First-principles data

Task: estimate the PBEsol result for PdSnTe₃Se (P3m1, No. 156) (-0.75% (0001) biaxial strain).
Answer: density of states within about 0.2 eV of the Fermi level 0.469 states/eV per atom, energy relative to the unstrained cell 0.765 meV/atom and mean in-plane stress, positive in tension -0.654 GPa

Q: What does PBEsol give for Zn₂NiCoSc₂ (Pmna, No. 53)?
A: The energy of formation is -0.39 eV per atom.

Task: estimate the HSE06 result for Al₂SiO₅ (Pnnm, No. 58) (pressurized to 4 GPa).
Answer: theoretical band gap 6.94 eV
When Al2SiO5 (andalusite, Pnnm) at ambient pressure is measured, the band gap is 9.2 eV (300 K, normal-incidence specular reflectance).

Task: estimate the PBEsol result for LuCo2As2 (I4/mmm) (remark: without LO-TO splitting).
Answer: top optical phonon 309 cm⁻¹

Task: estimate the r2SCAN+rVV10 result for Y₃O₂ (R3̄m, No. 166).
Answer: volume 17.8 Å³ per atom

Q: What does rSCAN give for CdAu₄Ca₅ (P4/mmm, No. 123) (remark: doubtful: it includes the strain energy of another functional's geometry)?
A: The energy of formation is -0.72 eV per atom.

Q: What does TM give for PtRuBaO₆ (P312, No. 149)?
A: The net moment is 0.22 μB per atom.

Task: estimate the HSE06 result for Au₄GeSb₃ (Pm3̄m, No. 221).
Answer: theoretical band gap 0.00 eV

Q: What does MACE-MPA-0 (machine-learned potential) give for InCsS₂ (R3̄m, No. 166)?
A: The bulk modulus is 44 GPa.

Task: estimate the r2SCAN+D3(BJ) result for C₄H₄N₆S₂ (C2/c, No. 15) (remark: doubtful: two programs disagree under rVV10).
Answer: mean electron mass 6.59 electron masses

Q: What does r2SCAN give for Cs2RbAgF6 (Fm-3m) (on the lattice of Cs2RbCuF6) (remark: doubtful: a missing or small moment may come from starting with too little spin, or none)?
A: The density of states within about 0.2 eV of the Fermi level is 0.917 states/eV per atom.

Task: estimate the r2SCAN-L result for Pd₇Ta (C2/m, No. 12) (remark: doubtful: it includes the strain energy of another functional's geometry).
Answer: energy of formation -0.29 eV per atom

Q: What does LDA give for AlIr₃ (I4/mcm, No. 140)?
A: The density of states within about 0.2 eV of the Fermi level is 0.812 states/eV per atom.

Q: What does HSE06+D3 give for C₁₀H₈As₃O₆Nb (C2, No. 5)?
A: The volume is 14.2 Å³ per atom.

Q: What does PET-OMat-S (machine-learned potential) give for Re3Pt12Co (P4/mmm)?
A: The shear modulus (Hill average) is 86.88 GPa, the Young's modulus (Hill average) is 233.2 GPa, the elastic constant C11 is 329.5 GPa, the elastic constant C12 is 202.4 GPa, the elastic constant C13 is 203.3 GPa and the elastic constant C33 is 334.7 GPa.

Task: estimate the GLLB-SC result for AlB₂N₃ (Cm, No. 8) (pressurized to 1.5 GPa).
Answer: theoretical smallest direct gap 5.178 eV

Task: estimate the TPSSh result for C₈H₆Te₂ (P2₁/c, No. 14).
Answer: theoretical band gap 2.60 eV

Q: What does N12 give for Hg₄BaSb₂ (C2/m, No. 12)?
A: The volume is 28.1 Å³ per atom.

Q: What does r2SCAN+D3(BJ) give for C10H4Cl4N2O2 (C2/c) (at 4.5 GPa)?
A: The lattice constant a is 16.99 Å, the lattice constant b is 3.756 Å, the lattice constant c is 16.84 Å, the density is 2.232 g/cm³, the mean distance to the nearest neighbour is 1.343 Å and the shortest distance from C to its first shell of neighbours is 1.079 Å.

Q: What does HSE06 give for Al₄SiC₄ (P6₃mc, No. 186) (-3% (0001) biaxial strain)?
A: The theoretical band gap is 1.85 eV.
In the lab, unstrained Al4SiC4 (hexagonal, P63mc) shows a band gap of 2.4 eV (single crystal, UV-Vis-NIR transmittance).

Task: estimate the HSE06 result for Zn₂Ca₃BaN₂As₂ (Pm, No. 6).
Answer: energy of formation -0.90 eV per atom

Task: estimate the vdW-DF-cx result for Mo₂WSe₂Te₄ (P3m1, No. 156).
Answer: volume 24.3 Å³ per atom

Q: What does mBEEF give for SrSn2Sb2 (R-3m)?
A: The volume is 32.4 Å³ per atom.

Q: What does PBEsol give for Zn₃CdS₃Te (R3m, No. 160)?
A: The lowest optical phonon at the zone centre (negative if imaginary) is 61.59 cm⁻¹.

Q: What does PBEsol give for Ni2AuCuIn8 (P422) (remark: without LO-TO splitting)?
A: The top optical phonon is 210 cm⁻¹.

Task: estimate the MGGAC result for Cu₂KPSe₄ (I222, No. 23).
Answer: hole mass (harmonic mean over directions) 0.621 m_e

Q: What does LDA give for AlCo₂Nb₂ (Immm, No. 71)?
A: The theoretical band gap is 0.00 eV.

Q: What does rev-vdW-DF2 give for Ge₂Te₃ (P3̄1m, No. 162) (+1% [0001] uniaxial strain)?
A: The density of states within about 0.2 eV of the Fermi level is 0.443 states/eV per atom, the energy relative to the unstrained cell is 0.224 meV/atom and the uniaxial stress, positive in tension is 0.280 GPa.

Task: estimate the r2SCAN result for CoSr₂O₂ClI (I4mm, No. 107).
Answer: energy of formation -2.28 eV per atom

Task: estimate the r2SCAN result for V4TiC5 (R-3m).
Answer: energy of formation -0.69 eV per atom

Q: What does mBEEF give for KAsSe₃ (Immm, No. 71)?
A: The mean electron mass is 0.50 electron masses.

Task: estimate the PBEsol result for Sr2YBiO2Te3 (Cm) (+1.2% biaxial strain in the (001) plane).
Answer: volume 27.4 Å³ per atom